Calculated properties

r2SCAN+rVV10 gives tetragonal CrBaSi₂O₆ (space group I4/mmm) a volume of 14.0 Å^3/atom.
r²SCAN predicts that hexagonal Fe₃Ti₂P (space group P6₃/mmc) has a volume of 12.7 Å^3/atom.
r2SCAN+U+rVV10 gives orthorhombic MnTlCl₃ (space group Imma) a volume of 24.7 Å^3/atom.
vdW-DF-cx gives rhombohedral PbRaBr₄ (space group R3̄m) a volume of 35.8 Å^3/atom.
r2SCAN+rVV10 gives TlYZrS6 (space group C2/m) a volume of 23.0 Å^3/atom.
r2SCAN+U gives zinc blende CoO a volume of 11.9 Å^3/atom. In experiments on CoO (Fm-3m), the volume is 9.71 Å³/atom (diffraction).
r2SCAN+rVV10 gives tetragonal Cs₃ICl₂ (space group P4/mmm) a volume of 38.1 Å^3/atom.
r2SCAN+rVV10 predicts that tetragonal VRbOF₃ (space group P4mm) has a volume of 15.7 Å^3/atom. Experiment gives VRbOF3 (Pbam) a volume of 15.86 Å³/atom (93 K, diffraction).
r2SCAN+rVV10 predicts that orthorhombic LiNaTe (space group Pnma) has a volume of 24.1 Å^3/atom. Experiment gives LiNaTe (Pnma) a volume of 25.07 Å³/atom (diffraction).
r2SCAN+rVV10 predicts that monoclinic CaSrOI₂ (space group C2/m) has a volume of 29.6 Å^3/atom.
PBE0 predicts that monoclinic BeSO₄ (space group Cc) has a volume of 12.2 Å^3/atom. Experimentally, BeSO4 (I-4) has a volume of 11.59 Å³/atom (diffraction).
r²SCAN gives triclinic PdRuS₃O₁₂ (space group P1̄) a volume of 13.1 Å^3/atom.
r2SCANh predicts that tetragonal Al₂CuPN₄ (space group P4̄2m) has a volume of 9.8 Å^3/atom.
r²SCAN gives rhombohedral MoF₃ (space group R3̄c) a volume of 14.2 Å^3/atom. In the lab, it shows a volume of 14.10 Å³/atom (diffraction).
r²SCAN gives hexagonal Pt₇Ir₂B (space group P6̄m2) a volume of 14.3 Å^3/atom.
r²SCAN gives Ra2BaWO6 (space group I4/m) a volume of 17.5 Å^3/atom.
HSE gives tetragonal Cu₃AsS₄ (space group I4̄2m) a volume of 18.5 Å^3/atom. When Cu3AsS4 (Pmn21) is measured, the volume is 18.37 Å³/atom (diffraction).
r2SCAN+rVV10 gives monoclinic Fe₂Cs₆O₅ (space group C2/m) a volume of 24.9 Å^3/atom.
r2SCAN+U gives tetragonal Mn₃HF₅ (space group I4₁md) a volume of 12.8 Å^3/atom.
r2SCAN+rVV10 predicts that rhombohedral As₄Te₃ (space group R3̄m) has a volume of 26.5 Å^3/atom.
r2SCAN+rVV10 gives KVOF3 (space group Cm) a volume of 14.8 Å^3/atom.
r2SCAN+rVV10 predicts that LiOH·H2O (space group Ama2) has a volume of 7.4 Å^3/atom. Measurements on LiH3O2 (C2/m) find a volume of 7.59 Å³/atom (diffraction).
r2SCAN+U predicts that tetragonal FeKF₃ (space group I4/mcm) has a volume of 14.0 Å^3/atom. When FeKF3 (Pm-3m) is measured, the volume is 13.98 Å³/atom (diffraction).
r2SCAN+rVV10 gives orthorhombic AlKS₂ (space group P2₁2₁2₁) a volume of 24.4 Å^3/atom.
r²SCAN gives double perovskite RuLa₂LiO₆ a volume of 12.3 Å^3/atom. Measurements on RuLa2LiO6 (P21/c) find a volume of 12.20 Å³/atom (diffraction).
r²SCAN gives tetragonal Ni₆Ge₂P (space group I4/mmm) a volume of 12.7 Å^3/atom.
GGA-PBE gives NaBaP (space group P-62m) a volume of 28.7 Å^3/atom. In the lab, it shows a volume of 28.37 Å³/atom (diffraction).
GGA-PBE gives cubic CoNaRb₂H₆ (space group Fm3̄m) a volume of 13.8 Å^3/atom.
r²SCAN gives cubic Re₂TaZr (space group Fm3̄m) a volume of 16.9 Å^3/atom.
r²SCAN predicts that rhombohedral Dy₄Ra₃O₉ (space group R32) has a volume of 17.5 Å^3/atom.
HSE gives rhombohedral YOF (space group R3̄m) a volume of 13.1 Å^3/atom. When it is measured, the volume is 13.10 Å³/atom (diffraction).
r²SCAN gives KIrTe2S6 (space group P-3) a volume of 30.3 Å^3/atom.